Calculated properties

Q: What does r²SCAN give for Ti₂InN MAX phase (uniaxially strained by -1.6% along [11̄00])?
A: The average Poisson strain is 0.379 %.

Task: estimate the vdW-DF-cx result for tetragonal Ti₃Co₅ (P4/mmm) (remark: doubtful: it includes the strain energy of another functional's geometry).
Answer: ΔH_f -0.2 eV/atom

Task: estimate the LDA result for trigonal ZrTiSnS₆ (P3m1).
Answer: reciprocal of the direction-averaged inverse hole effective mass 0.797 m_0

Q: What does PET-MAD-S 1.6 (machine-learned potential) give for cubic CdScRhPt (F4̄3m)?
A: The elastic constant C11 is 140.0 GPa, the elastic constant C12 is 141.8 GPa and the elastic constant C44 is 75.85 GPa.

Q: What does HISS give for tetragonal Au₅Zn₃ (P4/mmm) (at p = 5 GPa)?
A: The theoretical energy gap is 0.0 eV.

Task: estimate the GGA-PBEsol result for CoAuInSb (P2/m).
Answer: volume 19 Å³/atom

Q: What does r²SCAN give for tetragonal Sc₅Pt₄Li (P4/mmm)?
A: The mean density of states in a window of roughly ±0.2 eV centred on E_F is 0.609 states/eV per atom.

Task: estimate the GGA-PBEsol result for orthorhombic MgIn₂GeN₄ (Pmm2).
Answer: softest optical mode frequency at q = 0 (negative if unstable) -346.3 cm^-1

Task: estimate the SevenNet-l3i5 (machine-learned potential) result for rhombohedral Au₂Mg₃ (R3̄m).
Answer: softest optical mode frequency at q = 0 (negative if unstable) 47.49 cm^-1

Task: estimate the GGA-PBEsol result for YSiO (R-3m).
Answer: volume 17 Å³/atom

Task: estimate the HSE06+D3 result for triclinic C₆H₆I₂N₂O (P1̄).
Answer: volume 14 Å³/atom
As measured, C6H6I2N2O (P-1) has a volume of 13.46 Å³/atom (293 K, diffraction).

Task: estimate the HSE result for MgCdBe2S4 (P3m1).
Answer: B_0 71 GPa

Q: What does HSE give for cubic CaCu₄In (F4̄3m) (at p = 4 GPa)?
A: The theoretical energy gap is 0.0 eV.

Q: What does HSE give for trigonal Co₆PtNi₂ (P3̄m1)?
A: The volume is 12 Å³/atom.

Task: estimate the LDA result for CB4Cl6O (R3m) (+1.5% shear strain between [11-20] and [0001]) (remark: doubtful: the result may have an error that comes from the set-up or the analysis).
Answer: reciprocal of the direction-averaged inverse hole effective mass 4.626 m_0

Q: What does LDA give for tetragonal FePd₃ (I4/mmm)?
A: The elastic constant C12 is 196.0 GPa, the elastic constant C13 is 189.5 GPa, the elastic constant C33 is 290.5 GPa, the elastic constant C44 is 115.6 GPa, the largest atomic spin magnetic moment is 3.162 Bohr magnetons and the E_MCA (positive: easy axis, negative: easy plane) is -0.046 meV/atom.
In experiments on FePd3 (Cu3Au type, Pm-3m), the ordered moment is 2.73 μB (for Fe, 300 K, neutron diffraction and magnetization).

Task: estimate the r²SCAN result for cubic Ta₂MoOs (Fm3̄m).
Answer: mean density of states in a window of roughly ±0.2 eV centred on E_F 0.230 states/eV per atom and average v_F 5.279 10⁵ m/s

Task: estimate the AM05 result for cubic LaAu₇O₁₂ (Im3̄).
Answer: mean density of states in a window of roughly ±0.4 eV centred on E_F 0.313 states/eV per atom

Q: What does SevenNet-l3i5 (machine-learned potential) give for Pd3Ni3GeSi5 (P4mm) (-3.6% uniaxial strain along [110], other dimensions held) (remark: doubtful: it relaxed to a cell whose proportions differ from the given one's by over 8%)?
A: The E_strain is 14.38 meV/atom and the tension-positive uniaxial stress is -10.46 GPa.

Q: What does GGA-PBEsol give for rhombohedral RuPt₂AgAl₄ (R3̄m)?
A: The mean density of states in a window of roughly ±0.2 eV centred on E_F is 0.174 states/eV per atom.

Q: What does r²SCAN give for Fe3Pd4 (R3)?
A: The spin polarization P close to the Fermi level is -66.23 % and the largest atomic spin magnetic moment is 3.312 Bohr magnetons.

Q: What does r²SCAN give for Sc3AuIn2 (P4/mmm)?
A: The lattice parameter a is 3.305 Å, the cell parameter along the c axis is 11.78 Å, the ρ_calc is 7.246 g/cm^3 and the mean nearest-neighbour distance is 3.020 Å.

Task: estimate the LDA result for cubic potassium manganese chloride (Pm3̄m) (at p = 2 GPa).
Answer: reciprocal of the direction-averaged inverse hole effective mass 0.948 m_0 and largest atomic spin magnetic moment 4.124 Bohr magnetons
When KMnCl3 (β, Pnma) at ambient pressure is measured, the ordered moment is 3.78 μB (for Mn, spiral magnetic structure).

Q: What does r²SCAN give for orthorhombic GaBSbAs (Pmm2)?
A: The volume is 21 Å³/atom.

Task: estimate the GGA-PBEsol result for NdSiO (C2/m) (remark: not the ground state).
Answer: largest atomic spin magnetic moment 2.901 Bohr magnetons

Q: What does r²SCAN give for tetragonal silver aluminum diselenide (P4₂/m)?
A: The volume is 30 Å³/atom.
As measured, AgAlSe2 (I-42d) has a volume of 23.83 Å³/atom (diffraction).

Q: What does r²SCAN give for tetragonal Y₂Cu₂In (P4/mbm) (uniaxially strained by +2.4% along [110])?
A: The average Poisson strain is -0.778 %.

Q: What does PBE0 give for orthorhombic RbPaF₆ (Cmme) (at p = 7.5 GPa)?
A: The theoretical energy gap is 7.1 eV.

Task: estimate the OFR2 result for cubic Ir₇Ni (Fm3̄m).
Answer: net spin moment 0.3 μ_B/atom

Q: What does MACE-MPA-0 (machine-learned potential) give for trigonal Ba₃Mn₂FeO₉ (P3m1) ((0001) plane strained biaxially by -0.75%) (remark: doubtful)?
A: The E_strain is 1.218 meV/atom and the average in-plane normal stress (+ tensile, − compressive) is -2.030 GPa.

Q: What does EAM (force field) give for tetragonal ordered W₁.₅Mo₁.₅Pt (P4̄m2)?
A: The B_0 is 157 GPa.

Q: What does r²SCAN give for cubic PdNi₄Ag (F4̄3m)?
A: The theoretical energy gap is 0.0 eV.